First-principles data

Q: What does DFT (LDA) give for the (110) surface of LiAlTe2 in I-42d (6.7 Å film)?
A: The calculated minimum direct band gap is 1.830 eV.

Task: estimate the HSE06+D3 result for a 2D sheet of Hf$_2$ZrSe$_4$Te$_2$ in Cm, No. 8 (1 layer).
Answer: calculated minimum direct band gap 0.789 eV

Task: estimate the hybrid DFT (HSE06) result for the (010) face of Ba$_2$CaWO$_6$ in C2/m, No. 12 (5.9 Å film).
Answer: calculated minimum direct band gap 3.778 eV
In the lab, bulk Ba2CaWO6 (I4/m) shows a band gap of 3.6 eV (powder, diffuse reflectance).

Task: estimate the hybrid DFT (HSE06) result for the (001) surface of SnGe5 in P21/m (10.1 Å film, hydrogen-capped).
Answer: calculated minimum direct band gap 0.581 eV

Q: What does r²SCAN+D4 give for Hg$_3$Zn$_2$SeTe$_4$ in Imm2, No. 44 (remark: doubtful: the gap is so narrow that the bands may be crossed or inverted)?
A: The calculated minimum direct band gap is 0.131 eV.

Task: estimate the HISS result for the (010) surface of Ag2HgSnS3Te in Cm (8.2 Å film).
Answer: calculated minimum direct band gap 2.543 eV

Task: estimate the optB88-vdW result for the (11-20) face of PbSnSe$_2$ in R-3m, No. 166 (8.5 Å film).
Answer: calculated minimum direct band gap 0.938 eV

Task: estimate the HISS result for the (010) face of ZnSnPSb in Cc, No. 9 (4.2 Å film).
Answer: calculated minimum direct band gap 1.673 eV

Task: estimate the DFT (r2SCAN) result for TaVO5 in P4/n.
Answer: calculated minimum direct band gap 2.282 eV

Q: What does HSEsol+SOC give for the (010) face of Ga$_4$AlP$_3$Sb$_2$ in Cm, No. 8 (6.1 Å film)?
A: The calculated minimum direct band gap is 1.065 eV.

Task: estimate the hybrid DFT (HSE06) result for the (11-20) face of Ti$_2$Fe$_3$Sb$_2$ in R3m, No. 160 (6.3 Å film).
Answer: calculated minimum direct band gap 0.484 eV

Task: estimate the hybrid DFT (HSE06) result for the (100) face of RbCuO$_2$ in Cmcm, No. 63 (7.3 Å film).
Answer: calculated minimum direct band gap 2.722 eV

Task: estimate the evGW0@PBEsol result for a 2D sheet of tetragonal BiOBr in P4/nmm, No. 129 (1 layer).
Answer: calculated minimum direct band gap 5.032 eV
Measurements on bulk BiOBr (P4/nmm) find a smallest direct gap of 3.0 eV (293 K, optical absorption).

Q: What does GW (G0W0@r²SCAN) give for CuAlSTe in Cc?
A: The calculated minimum direct band gap is 2.288 eV.

Q: What does DFT (PBEsol) give for In3Al2P5 in Cm?
A: The calculated minimum direct band gap is 1.415 eV.
When In3Al2P5 (alloy, P63mc) is measured, the band gap is 2.23 eV (nanostructure, 300 K, photoluminescence).

Q: What does HISS give for the (11-20) surface of Ba2AuN in R3m (4.0 Å film)?
A: The calculated minimum direct band gap is 1.934 eV.

Task: estimate the hybrid DFT (HSE06) result for MgSnO$_2$ in Ama2, No. 40.
Answer: calculated minimum direct band gap 3.219 eV

Q: What does r²SCAN+rVV10 give for a two-dimensional crystal of AlCl3 in No. 148 (layer count 2)?
A: The calculated minimum direct band gap is 6.239 eV.

Task: estimate the HSE06@PBE result for Al$_2$GaPAs$_2$ in Imm2, No. 44.
Answer: calculated minimum direct band gap 2.428 eV

Q: What does hybrid DFT (HSE06) give for Na$_2$Li$_2$SrP$_2$ in R-3m, No. 166?
A: The calculated minimum direct band gap is 1.896 eV.

Task: estimate the rVV10 result for the (100) face of Si in C2/m, No. 12 (12.0 Å film, hydrogen-capped).
Answer: calculated minimum direct band gap 1.078 eV
In experiments on bulk Si (Fd-3m), the smallest direct gap is 3.5 eV (approximate value).

Task: estimate the HSE06+D3(BJ) result for SnAu2F8 in P-1.
Answer: calculated minimum direct band gap 3.146 eV

Q: What does DFT (r2SCAN) give for the (010) face of BaN$_3$Cl in P2$_1$/m, No. 11 (8.9 Å film)?
A: The calculated minimum direct band gap is 4.507 eV.

Task: estimate the GW (G0W0@PBEsol) result for the (001) face of Ca$_2$MgS$_3$ in Immm, No. 71 (11.6 Å film).
Answer: calculated minimum direct band gap 3.939 eV

Q: What does DFT (LDA) give for MgZn$_2$S$_2$Te in Imm2, No. 44?
A: The calculated minimum direct band gap is 1.208 eV.

Q: What does hybrid DFT (HSE06) give for the (100) face of CdHgSSe in Pmn2$_1$, No. 31 (10.6 Å film)?
A: The calculated minimum direct band gap is 1.838 eV.

Task: estimate the DFT (LDA) result for MoSeTe in Pnnm, No. 58.
Answer: calculated minimum direct band gap 0.996 eV

Task: estimate the DFT (PBEsol) result for the (110) face of NH$_4$At in P-43m, No. 215 (15.4 Å film).
Answer: calculated minimum direct band gap 2.333 eV

Q: What does DFT (LDA) give for Hf$_4$ZrS$_4$Se$_6$ in Cm, No. 8?
A: The calculated minimum direct band gap is 0.563 eV.

Q: What does hybrid DFT (HSE06) give for the (100) surface of La5PAs4 in Immm (4.3 Å film)?
A: The calculated minimum direct band gap is 1.464 eV.

Task: estimate the r²SCAN+D3(BJ) result for a sheet of Sb3AsS6 in P21/m (2 layers).
Answer: calculated minimum direct band gap 0.755 eV

Task: estimate the HISS result for the (001) face of CsTeSe$_3$ in P2$_1$/c, No. 14 (6.5 Å film).
Answer: calculated minimum direct band gap 1.254 eV